| formula | space group | system | method | remark | result | experimental value |
|---|---|---|---|---|---|---|
| Sb2STe2 | R3m | sheet, 1 layer | SevenNet-0+D3(BJ) (machine-learned potential) | - | formation energy -0.1 eV per atom | - |
| Ge1 Se1 | - | C at the Ge position (CGe) in a sheet, at an equibiaxial in-plane strain of +0.75%, 1 of every 16 replaced | HSEsol | - | calculated largest gap near E_F 1.425 eV; calculated E_gap (HOMO-LUMO) 1.425 eV | - |
| Hf1 S2 Se2 Zr1 | No. 8 | isolated sheet, 1-layer-thick film | optB88-vdW | - | formation energy -1.5 eV per atom | - |
| Pt1 Te1 | No. 166 | - | LDA | - | density of states within about 0.4 eV of the Fermi energy 0.455 states/eV per atom | - |
| Au1 Li1 S1 | No. 70 | - | PBE | - | lattice constant a 9.011 angstrom; unit-cell edge length b 9.146 angstrom; lattice parameter c 11.30 angstrom | a = 8.925, b = 8.969, c = 11.206 Å (153 K, diffraction, on the paper's own axes) |
| Ge1 Li2 O6 Si1 Zn1 | No. 3 | - | MACE-MPA-0 (machine-learned potential) | - | formation energy -2.2 eV per atom | - |
| Ti4O5 | I4/m | - | MACE-MPA-0 (machine-learned potential) | - | volume 10 Å3/atom | - |
| Al3 Ga1 N4 | No. 215 | - | LDA (VWN) | doubtful: it includes the strain energy of another functional's geometry | mixing enthalpy with respect to F-43m GaN and F-43m AlN 0.164 meV per atom | - |
| In3Sn | Cmmm | - | PBE | - | lattice constant a 7.214 angstrom; unit-cell edge length b 9.068 angstrom; lattice parameter c 3.379 angstrom; density ρ 6.958 g/cc; average distance from each atom to its closest neighbor 3.354 angstrom; average nearest-neighbor distance around In (CN = 12) 3.400 angstrom | - |
| Heusler Ru2TiSn(110) | No. 225 | 8.8 Å thick film | WC | doubtful | density of states within about 0.2 eV of the Fermi energy 0.583 states/eV per atom | - |
| LaAgO2 | P63/mmc | (11-20) surface, 5.8 Å film | PBE+D3(BJ) | - | EA 1.5 eV | - |
| Au1 Cu3 Sn4 | No. 12 | - | PET-OMat-S (machine-learned potential) | - | G_VRH 30.50 GPa; polycrystalline Young's modulus (Hill) 80.71 GPa | - |